formula; space group; system; functional; remark; result; lab value
rhombohedral Si2CGe; #160; -; RPBE+SOC; -; density of states within about 0.4 eV of the Fermi energy 0.207 states/eV per atom; -
PbCdS2; R-3m; Sb substituting for Pb, 1 in 7; LDA; -; "computed maximum gap around the Fermi energy 0.599 eV; computed energy of the lowest unoccupied state relative to the highest occupied state 0.000 eV"; -
zincblende indium nitride(110); -; thickness t = 7.1 Å; PBE; -; computed Eg^dir 0.670 eV; bulk InN (zincblende, F-43m): band gap = 0.61 eV (direct)
monoclinic tricobalt tetraselenide(001); -; thickness t = 5.3 Å; PBEsol; -; "avg. NN distance rNN 2.183 angstrom; separation of the film's two opposite outermost atomic planes 4.436 angstrom; shortest nearest-neighbor distance 2.143 angstrom"; -
trigonal ordered HfS0.5Se0.75Te0.75; #156; phosphorus-on-selenium substitution (site 1 of 3), 1-in-9 replacement; PBE+D3(BJ); -; density of states within about 0.4 eV of the Fermi energy 0.219 states/eV per atom; -
monoclinic InBi4SbTe9; #8; 2D slab, layer count 2; vdW-DF-cx; doubtful; valence band maximum below the vacuum level 5.11 eV; -
monoclinic ordered Hf0.5Zr0.5S2; #12; -; PBE; -; computed Eg^dir 0.721 eV; -
CsCl-type cobalt aluminide; -; -; r2SCAN; -; "density of states within about 0.2 eV of the Fermi energy 0.380 states/eV per atom; average band velocity magnitude at EF 3.128 10⁵ m/s"; -
LiNbO3-type lithium tantalate; -; neutral missing oxygen atom, 40-site supercell; optB88-vdW; -; "computed maximum gap around the Fermi energy 2.986 eV; computed energy of the lowest unoccupied state relative to the highest occupied state 0.517 eV"; undoped LiTaO3 (R3c): band gap = 4.71 eV (UV absorption edge)
HfZrNbN3; Imm2; (010) surface, 6.7 Å film; PBEsol; -; surface energy γ 1.65 J/m²; -
trigonal NiCoFe(11-20); #156; thickness t = 4.0 Å; PBE; -; surface energy γ 2.07 J/m²; -
rhombohedral ordered Sn0.5Si0.4Ge0.1; #160; -; PBEsol; doubtful; density of states within about 0.4 eV of the Fermi energy 0.183 states/eV per atom; -
B2 ruthenium aluminide(110); -; thickness t = 10.6 Å; r2SCAN; -; density of states within about 0.2 eV of the Fermi energy 0.943 states/eV per atom; -
Cu2Al3; P-3m1; neutral Cu interstitial, 45-atom cell, Al-rich; PET-OMat-S (machine-learned potential); -; E_f 0.42 eV; -
orthorhombic Ca2BaAs2(100); #36; thickness t = 4.6 Å; WC; doubtful: it includes the strain energy of another functional's geometry; surface energy γ 0.70 J/m²; -
monoclinic ordered GaAl0.5In0.5AsBi; #6; -; HSE06; doubtful: the step to a band edge, which was taken from another method's bands, may not hold here; computed energy band gap 0.00 eV; -
orthorhombic strontium disilicide; #70; -; r2SCAN; -; "a 6.290 angstrom; length of lattice vector b 6.297 angstrom; c-axis length 13.83 angstrom; mass per unit volume 3.487 g cm⁻³; avg. NN distance rNN 2.613 angstrom; average bond length from Sr to its 12 closest atoms 3.302 angstrom"; SrSi2 (phase not stated): density = 3.35 g/cm³ (cubic)
monoclinic Bi4AsTe4I(010); #12; thickness t = 4.3 Å; LDA; doubtful: it includes the strain energy of another functional's geometry; surface energy γ 0.33 J/m²; -
3C-silver; -; -; optB88-vdW; doubtful; density of states within about 0.4 eV of the Fermi energy 0.266 states/eV per atom; -
matlockite-type SrFI; -; -; r2SCAN+D4+SOC; -; harmonic mean of the directional hole effective masses 0.877 m_0; -
cubic potassium hexachloropalladate(IV); #225; (111) slab, thickness t = 23.0 Å; r2SCAN; -; valence band maximum below the vacuum level 7.19 eV; -
tetragonal zinc thiochromite; #141; -; HSE06; -; "computed maximum gap around the Fermi energy 1.697 eV; computed energy of the lowest unoccupied state relative to the highest occupied state 1.697 eV; largest local magnetic moment (spin contribution) 2.840 Bohr magnetons"; -
cadmium oxide; -; (001) surface slab, ca. 12 Å thick, outermost cadmium exchanged for zinc; PBE+D3; doubtful; density of states within about 0.2 eV of the Fermi energy 0.048 states/eV per atom; -
orthorhombic ordered In0.8Al0.2Sb(100); #44; thickness t = 6.9 Å; PBE; -; computed Eg^dir 0.370 eV; -
antimony telluride; -; neutral tellurium antisite on the antimony site in a sheet, 35-site supercell; revPBE; -; work function φ 3.92 eV; -
trigonal ordered HgS0.5Se0.5(11-20); #156; thickness t = 8.7 Å; PBE; -; surface energy γ 0.11 J/m²; -
monoclinic BiNa3O4; #13; neutral missing bismuth atom, 32-site supercell; HSE06+D3(BJ); -; "computed energy of the lowest unoccupied state relative to the highest occupied state 0.206 eV; total spin magnetic moment of the cell 5 Bohr magnetons; largest local magnetic moment (spin contribution) 0.769 Bohr magnetons"; -
rock-salt LuBi; Fm-3m; Hf substituting for Lu, 25% Hf; r2SCAN; -; density of states within about 0.4 eV of the Fermi energy 0.295 states/eV per atom; -
orthorhombic ordered Sn0.25Si0.25Ge0.5O2; #44; -; MACE-MPA-0+D3(BJ) (machine-learned potential); -; E_form -2.09 eV atom⁻¹; -
monoclinic gallium(III) sulfide(010); #9; thickness t = 9.6 Å; PBE; -; computed energy band gap 2.07 eV; bulk Ga2S3 (monoclinic, Cc): band gap = 3.05 eV (single crystal, 300 K, thermoreflectance)
rhombohedral nickel germanide(11-20); #166; thickness t = 7.0 Å; PBEsol; -; "avg. NN distance rNN 2.404 angstrom; separation of the film's two opposite outermost atomic planes 5.744 angstrom; shortest nearest-neighbor distance 2.288 angstrom"; -
tetragonal lithium fluoride; #139; cadmium-on-lithium substitution, +0.5% biaxial strain in the (001) plane, 1/16 doping; LDA; -; "computed maximum gap around the Fermi energy 4.336 eV; computed energy of the lowest unoccupied state relative to the highest occupied state 0.000 eV"; undoped LiF (rock-salt, Fm-3m): band gap = 14.0 eV (approximate)